1. tetragonal Al$_{3}$P$_{2}$As [I$\bar{4}$m2], ε$_{biax}$ = +1% in the (110) plane: PBEsol lattice constant a 3.918 Å, lattice constant c 16.77 Å, density 2.810 g/cm³, mean distance to the nearest neighbour 2.397 Å, shortest distance from Al to its first shell of neighbours 2.387 Å, longest distance from Al to its first shell of neighbours 2.446 Å
2. InAl3N4 [P3m1], at 16 GPa: r2SCAN lattice constant a 3.123 Å, lattice constant c 10.23 Å, density 4.840 g/cm³, mean distance to the nearest neighbour 1.867 Å, shortest distance from N to its first shell of neighbours 1.824 Å, longest distance from N to its first shell of neighbours 2.029 Å
3. orthorhombic tantalum dioxyfluoride (TaO$_{2}$F) [Imma]: HSE06 lattice constant a 5.613 Å, lattice constant b 7.647 Å, lattice constant c 5.641 Å, density 6.362 g/cm³, mean distance to the nearest neighbour 1.945 Å
4. orthorhombic indium thallium aluminum antimonide (In$_{2}$TlAl$_{2}$Sb$_{5}$) [Imm2], pressurized to 3 GPa: r2SCAN lattice constant a 4.464 Å, lattice constant b 22.31 Å, lattice constant c 6.285 Å, density 5.819 g/cm³, mean distance to the nearest neighbour 2.689 Å, shortest distance from Sb to its first shell of neighbours 2.623 Å
5. Y2NBi [P4/nmm]: r2SCAN lattice constant a 4.547 Å, lattice constant c 9.061 Å, density 7.105 g/cm³, mean distance to the nearest neighbour 2.502 Å
6. rhombohedral Ta$_{2}$Ti$_{3}$Mn intermetallic [R$\bar{3}$m]: r2SCAN lattice constant a 5.385 Å, lattice constant c 11.45 Å, density 9.712 g/cm³, mean distance to the nearest neighbour 2.572 Å
7. cuprite cuprous oxide, pressurized to 8 GPa: r2SCAN lattice constant a 4.168 Å, density 6.561 g/cm³, mean distance to the nearest neighbour 1.805 Å, shortest distance from Cu to its first shell of neighbours 1.805 Å, longest distance from Cu to its first shell of neighbours 1.805 Å, change in volume -5.374 % [measured: Cu2O (cubic, Pn-3m) at ambient pressure: density = 6.04 g/cm³; Cu2O (cuprite, Pn-3m) at ambient pressure: a = 4.27 Å (299 K)]
8. monoclinic Ga$_{2}$SeTe$_{2}$ [Cc], ε$_{biax}$ = -1.5% in the (010) plane: r2SCAN lattice constant a 12.27 Å, lattice constant b 7.163 Å, lattice constant c 7.852 Å, density 5.303 g/cm³, mean distance to the nearest neighbour 2.468 Å, shortest distance from Ga to its first shell of neighbours 2.353 Å
9. orthorhombic B$_{2}$PAs [Pmc2$_{1}$], ε$_{biax}$ = +1.2% in the (001) plane: HSE06 lattice constant a 3.307 Å, lattice constant b 5.732 Å, lattice constant c 5.409 Å, density 4.131 g/cm³, mean distance to the nearest neighbour 1.998 Å, shortest distance from As to its first shell of neighbours 2.061 Å
10. monoclinic strontium hafnate (SrHfO$_{3}$) [C2/m]: r2SCAN lattice constant a 11.61 Å, lattice constant b 3.871 Å, lattice constant c 6.762 Å, density 6.911 g/cm³, mean distance to the nearest neighbour 2.099 Å, β of the conventional cell 96.54 ° [measured: SrHfO3 (orthorhombic perovskite, Pnma): density = 7.6 g/cm³]
11. orthorhombic cadmium zinc telluride (Cd$_{3}$ZnTe$_{4}$) [Amm2], [100] axis strained uniaxially by +1.5%: HSE06 lattice constant a 4.629 Å, lattice constant b 9.135 Å, lattice constant c 12.82 Å, density 5.593 g/cm³, mean distance to the nearest neighbour 2.759 Å, shortest distance from Te to its first shell of neighbours 2.690 Å
12. trigonal rubidium potassium zinc phosphide (RbKZn$_{2}$P$_{2}$) [P$\bar{3}$m1]: HSE06 lattice constant a 4.102 Å, lattice constant c 10.55 Å, density 3.426 g/cm³, mean distance to the nearest neighbour 2.760 Å
13. orthorhombic rubidium calcium chloride (RbCa$_{2}$Cl$_{5}$) [Immm], pressurized to 1.5 GPa: r2SCAN lattice constant a 4.143 Å, lattice constant b 6.931 Å, lattice constant c 14.43 Å, density 2.747 g/cm³, mean distance to the nearest neighbour 2.826 Å, shortest distance from Rb to its first shell of neighbours 3.466 Å
14. monoclinic NaO$_{2}$F$_{2}$ [C2/m]: r2SCAN lattice constant a 5.743 Å, lattice constant b 3.555 Å, lattice constant c 6.206 Å, density 2.468 g/cm³, mean distance to the nearest neighbour 1.739 Å, β of the conventional cell 99.05 °
15. ScInN2 [I41/amd], at 2.5 GPa: r2SCAN lattice constant a 4.585 Å, lattice constant c 9.102 Å, density 6.520 g/cm³, mean distance to the nearest neighbour 2.240 Å, shortest distance from In to its first shell of neighbours 2.293 Å, longest distance from In to its first shell of neighbours 2.328 Å
16. orthorhombic HfPd intermetallic [Pmma]: r2SCAN (remark: doubtful) lattice constant a 4.540 Å, lattice constant b 3.187 Å
17. Ag2In2SeSTe2 [#1]: HSE06 lattice constant a 6.266 Å, lattice constant b 6.303 Å, lattice constant c 7.463 Å, density 5.596 g/cm³, mean distance to the nearest neighbour 2.606 Å
18. hexagonal nickel gallium oxide (NiGaO$_{3}$) [P6$_{3}$/mmc], ε$_{biax}$ = +1% in the (11$\bar{2}$0) plane: PBEsol lattice constant a 3.147 Å, lattice constant c 11.71 Å, density 5.899 g/cm³, mean distance to the nearest neighbour 1.919 Å, shortest distance from O to its first shell of neighbours 1.807 Å, longest distance from O to its first shell of neighbours 2.049 Å
19. trigonal Zn$_{3}$Cd$_{3}$SeTe$_{5}$ [P3m1]: HSE06 lattice constant a 4.430 Å, lattice constant c 21.98 Å, density 5.559 g/cm³, mean distance to the nearest neighbour 2.686 Å, shortest distance from Zn to its first shell of neighbours 2.477 Å, longest distance from Zn to its first shell of neighbours 2.700 Å
20. cubic potassium niobium ruthenium oxide (K$_{2}$NbRuO$_{6}$) [Fm$\bar{3}$m]: r2SCAN lattice constant a 7.859 Å, density 5.038 g/cm³, mean distance to the nearest neighbour 2.113 Å
21. tetragonal CrNi$_{5}$ intermetallic [P4/mmm]: r2SCAN lattice constant a 2.452 Å, lattice constant c 10.61 Å, density 9.000 g/cm³, mean distance to the nearest neighbour 2.450 Å, mean distance from Cr to its 12 nearest neighbours 2.479 Å
22. β-molybdenum monoboride: r2SCAN lattice constant a 3.146 Å, lattice constant b 8.497 Å, lattice constant c 3.082 Å, density 8.606 g/cm³, mean distance to the nearest neighbour 2.081 Å, shortest distance from B to its first shell of neighbours 1.846 Å [measured: a = 3.142, b = 8.496, c = 3.072 Å (on the paper's own axes), density = 8.4 g/cm³ (β)]
23. triclinic Ba$_{4}$Si$_{2}$SeS$_{7}$ [P1]: r2SCAN lattice constant a 6.680 Å, lattice constant b 6.844 Å, lattice constant c 8.985 Å, density 3.885 g/cm³, mean distance to the nearest neighbour 2.427 Å
24. orthorhombic mercury zinc telluride (HgZn$_{2}$Te$_{3}$) [Imm2]: HSE06 lattice constant a 4.434 Å, lattice constant b 13.31 Å, lattice constant c 6.294 Å, density 6.386 g/cm³, mean distance to the nearest neighbour 2.688 Å
25. monoclinic Sc$_{2}$Y$_{2}$Se$_{3}$S [Pm], ε$_{biax}$ = -3% in the (001) plane: r2SCAN lattice constant a 6.474 Å, lattice constant b 3.724 Å, lattice constant c 7.239 Å, density 5.352 g/cm³, mean distance to the nearest neighbour 2.659 Å, shortest distance from Y to its first shell of neighbours 2.735 Å
26. α-tin monosulfide [Pnma], [010] axis strained uniaxially by -0.75%: HSE06 lattice constant a 11.39 Å, lattice constant b 3.936 Å, lattice constant c 4.519 Å, density 4.941 g/cm³, mean distance to the nearest neighbour 2.627 Å, shortest distance from S to its first shell of neighbours 2.627 Å [measured: SnS (Pnma): a = 11.188, b = 3.977, c = 4.318 Å (295 K, powder XRD, on the paper's own axes); unstrained SnS (Pnma): density = 5.08 g/cm³ (288 to 298 K)]
27. triclinic Sc$_{2}$MnS$_{2}$Se$_{2}$ [P1]: HSE06 lattice constant a 5.744 Å, lattice constant b 5.802 Å, lattice constant c 7.100 Å, density 3.129 g/cm³, mean distance to the nearest neighbour 2.479 Å, mean distance from Sc to its 4 nearest neighbours 2.508 Å
28. trigonal tungsten molybdenum nitride (W$_{3}$MoN$_{4}$) [P3m1]: PBEsol lattice constant a 2.895 Å, lattice constant c 12.71 Å, density 12.66 g/cm³, mean distance to the nearest neighbour 1.983 Å
29. orthorhombic sodium metaborate (NaBO$_{2}$) [Cmc2$_{1}$], [010] axis strained uniaxially by -1.5%: HSE06 lattice constant a 4.165 Å, lattice constant b 11.38 Å, lattice constant c 4.459 Å, density 2.067 g/cm³, mean distance to the nearest neighbour 1.579 Å, shortest distance from Na to its first shell of neighbours 2.280 Å [measured: unstrained NaBO2 (R-3c): density = 2.5 g/cm³]
30. rhombohedral lead tin telluride (PbSn$_{4}$Te$_{5}$) [R$\bar{3}$m]: r2SCAN lattice constant a 4.529 Å, lattice constant c 55.50 Å, density 6.672 g/cm³, mean distance to the nearest neighbour 3.194 Å
31. tetragonal gallium aluminum arsenide (Ga$_{2}$AlAs$_{3}$) [I$\bar{4}$m2], ε$_{biax}$ = +2% in the (001) plane: r2SCAN lattice constant a 4.095 Å, lattice constant c 16.67 Å, density 4.649 g/cm³, mean distance to the nearest neighbour 2.472 Å, shortest distance from As to its first shell of neighbours 2.470 Å, longest distance from As to its first shell of neighbours 2.478 Å
32. rhombohedral barium calcium telluride (Ba$_{4}$CaTe$_{5}$) [R$\bar{3}$m]: HSE06 lattice constant a 4.884 Å, lattice constant c 59.95 Å, density 4.937 g/cm³, mean distance to the nearest neighbour 3.437 Å